{"formula": "monoclinic TaCo2B2", "sg": "C2/m", "xc": "r2SCAN", "volume per atom [A^3/atom]": 9.7}
{"formula": "Cu3Au-type La3In", "sg": "Pm-3m", "experimental value": "volume 32.88 Å³/atom (diffraction)", "xc": "PBEsol", "volume per atom [A^3/atom]": 30.6}
{"formula": "Ni4In", "sg": "I4/m", "xc": "r2SCAN", "volume per atom [A^3/atom]": 12.3}
{"formula": "monoclinic IrSb2", "sg": "P21/c", "xc": "r2SCAN", "volume per atom [A^3/atom]": 22.4}